Calculated properties

## Hf2Rh (I4/mmm)
RPA@r2SCAN results
ΔH$_f$: -0.60 eV/atom
observed: Hf2Rh (Fd-3m): formation enthalpy = -201 kJ/mol, or -0.693 eV per atom (give or take 0.016)

## La$_2$FeRhGe$_4$ (Amm2, no. 38), +1.5% biaxial strain in the (010) plane, other dimensions held
GGA-PBEsol results
remark: doubtful: the average over energy may be far from the value at the Fermi level itself, and can even change the other way
mean density of states in a window of roughly ±0.2 eV centred on E$_F$: 0.501 states/eV per atom

## LiZnSeH (R$\bar{3}$m, no. 166)
r2SCAN meta-GGA results
ΔH$_f$: -0.67 eV/atom

## HgZnSe$_2$ (Cm, no. 8), Pm order with 50% unlike pairs
MS0 results
remark: doubtful: it includes the strain energy of another functional's geometry
ΔE vs. R3m order: 0.496 meV per atom

## CsNaMnH$_6$ (F$\bar{4}$3m, no. 216)
N12-SX results
magnetization M: 0.33 μ_B/atom

## Cu$_3$Bi (I4/mmm, no. 139)
HSE06 hybrid DFT results
ΔH$_f$: 0.15 eV/atom

## TaCoIrAl$_5$ (P1, no. 1)
r2SCAN meta-GGA results
mean density of states in a window of roughly ±0.4 eV centred on E$_F$: 0.436 states/eV per atom
ΔE vs. Pmm2 order: 28.95 meV per atom

## RhSn (P213), at 1.5 GPa
GGA-PBEsol results
mean density of states in a window of roughly ±0.2 eV centred on E$_F$: 0.281 states/eV per atom